Q: What does vdW-DF2 give for Na2IrNi (R3m)?
A: The magnetization M is 0.26 μB per atom.

Task: estimate the r²SCAN result for CaAgSb (P6₃mc).
Answer: bulk modulus 55 GPa

Q: What does sX-LDA give for MgCd₂P₂ (P-3m1)?
A: The computed Eg is 0.54 eV.

Q: What does r²SCAN give for Al₃As₂Sb (P31m)?
A: The CBM effective mass is 0.15 m_e.

Q: What does SCAN+rVV10 give for SnSiGe₂ (Pmm2) (-2.4% axial strain in the [100] direction)?
A: The mean atomic volume is 24.2 Å3/atom.

Task: estimate the PBEsol result for TlMgRhI₆ (P312).
Answer: Debye temperature derived from elastic moduli 116.5 K

Task: estimate the PBEsol result for MgCu₃ (I4/mmm).
Answer: electron-phonon resistivity at 300 K 3.3 μΩ cm

Q: What does optB88-vdW give for WC-type RuB?
A: The N(E) within ~0.2 eV of EF is 0.281 states/eV per atom and the average Fermi velocity is 6.582 10⁵ m/s.

Q: What does LDA give for Ta₃Mg (P4/mmm)?
A: The minimum optical phonon frequency ω_min at the Γ point (imaginary modes negative) is 104.1 cm^-1.

Q: What does r2SCAN+SOC give for Ti₄GeSi₇ (P4mm) (keeping the W₄GeSi₇ lattice)?
A: The N(E) within ~0.4 eV of EF is 0.789 states/eV per atom.

As measured, PdSn2 (I41/acd) has a band gap of 0 eV (a metal, no gap).
Task: estimate the M06-SX result for PdSn₂ (Fm-3m).
Answer: computed Eg 0.00 eV

Task: estimate the HSE06 result for Sr2AuO2Cl (R-3m) (on the lattice of Sr2AuO2Br).
Answer: computed Eg 4.00 eV